Tm5Si2Sb2 (Cmce): theory against experiment

Volume. Calculations give 24.67 Å³/atom with r2SCAN. Experiment gives 24.52 Å³/atom (diffraction).